Calculated properties

| crystal | symmetry | system | measured | method | ΔHf [eV/atom] |
|---|---|---|---|---|---|
| Tl2Te3 (dithallium tritelluride) | No. 9 | - | Tl2Te3 (C2/c): formation enthalpy = -0.187 eV per atom (at 298 K, by electromotive force measurements) | r2SCAN+rVV10, corrected for spin-orbit coupling | -0.13 |
| Nb5Si3 (pentaniobium trisilicide) | No. 140 | at the r²SCAN equilibrium geometry | formation enthalpy = -116 kcal/mol (298 K) | RPA | -0.69 |